{"compound": "HfZrSi2O8", "space_group": "I-4m2", "method": "TASK", "computed bandgap [eV]": 5.97}
{"compound": "Ga₄Se₃S", "system": "sheet", "method": "PBE", "remark": "doubtful", "E_vac − E_VBM [eV]": 5.86}
{"compound": "rhombohedral GeSb₂S₄", "space_group": "R3̄m, no. 166", "system": "+0.5% biaxial strain parallel to (0001)", "method": "optB86b-vdW", "density of states within about 0.2 eV of the Fermi energy [states/eV per atom]": 0.390}
{"compound": "monoclinic Ga₂PAs", "space_group": "Cm, no. 8", "system": "+2.4% biaxial strain parallel to (010)", "method": "GFN1-xTB (tight binding)", "V/N [Å^3/atom]": 25.2}
{"compound": "rhombohedral Ga₇N₃As₃Sb", "space_group": "R3m, no. 160", "method": "PBE", "V/N [Å^3/atom]": 19.2}
{"compound": "HfTiSi2", "space_group": "Pmn21", "system": "-0.75% biaxial strain in the (001) plane", "method": "PBE", "length of lattice vector a [Å]": 3.688, "unit-cell edge length b [Å]": 6.664, "unit cell dimension c [Å]": 5.164, "crystallographic density Dx [g/cm3]": 7.392, "average nearest-neighbor distance ⟨dNN⟩ [Å]": 2.525, "shortest Ti–neighbor distance in the first coordination shell [Å]": 2.568}
{"compound": "B1 GaN", "observed": "GaN (F-43m): highest zone-centre phonon = 552 cm⁻¹", "method": "PBE+D3", "remark": "without LO-TO splitting", "highest phonon wavenumber at q = 0 (without LO–TO splitting) [cm⁻¹]": 236}
{"compound": "hexagonal WMoS₄", "space_group": "P6̄m2, no. 187", "system": "+3% biaxial strain parallel to (0001)", "observed": "unstrained Mo0.5W0.5S2 (alloy, P63/mmc): smallest direct gap = 1.86 eV (300 K, A exciton transition energy, exciton binding not added)", "method": "LDA", "computed minimum direct energy gap [eV]": 1.286}
{"compound": "rhombohedral Zr₂W₃N₅", "space_group": "R3̄m, no. 166", "method": "PET-OMat-S (machine-learned potential)", "elastic tensor component C11 [GPa]": 360.3, "elastic tensor component C12 [GPa]": 302.0, "elastic tensor component C13 [GPa]": 209.0, "elastic tensor component C33 [GPa]": 383.7, "elastic tensor component C44 [GPa]": 162.7}
{"compound": "trigonal MgMnTe₂", "space_group": "P3m1, no. 156", "method": "PET-OMat-S+D3(BJ) (machine-learned potential)", "remark": "not the ground state", "V/N [Å^3/atom]": 31.8}
{"compound": "GeSe", "system": "sheet", "method": "HSE06", "computed minimum direct energy gap [eV]": 1.540}
{"compound": "tetragonal Pt₆AgIn", "space_group": "P4/mmm, no. 123", "system": "-2% biaxial strain parallel to (110)", "method": "MACE-MPA-0 (machine-learned potential)", "strain energy per atom [meV atom⁻¹]": 9.852, "average in-plane normal stress (+ tensile, − compressive) [GPa]": -4.762}
{"compound": "Li2TaNbO6", "space_group": "R-3", "method": "SevenNet-l3i5 (machine-learned potential)", "remark": "without LO-TO splitting", "highest phonon wavenumber at q = 0 (without LO–TO splitting) [cm⁻¹]": 863}
{"compound": "β-HgS", "space_group": "F4̄3m, no. 216", "system": "keeping the CdS lattice", "observed": "unstrained HgS (cinnabar, P3121): longitudinal speed of sound = 2.4 km/s, transverse speed of sound = 1.27 km/s; unstrained HgS (phase not stated): Debye temperature = 152 K (calorimetric, extrapolated to 0 K)", "method": "LDA", "vL (polycrystal) [km s⁻¹]": 3.459, "speed of sound (shear waves, polycrystal) [km s⁻¹]": 1.302, "Debye characteristic temperature from elastic data [K]": 152.3}
{"compound": "orthorhombic In₂AlN₃", "space_group": "Cmc2₁, no. 36", "system": "under biaxial strain of +3% in the (001) plane, other dimensions fixed", "method": "PBE", "average nearest-neighbor distance ⟨dNN⟩ [Å]": 2.081, "shortest Al–neighbor distance in the first coordination shell [Å]": 1.937, "maximum first-shell bond length around aluminum [Å]": 2.027}
{"compound": "tetragonal Ti₅Te₄", "space_group": "I4/m, no. 87", "method": "PBEsol", "heat of formation [eV per atom]": -0.75}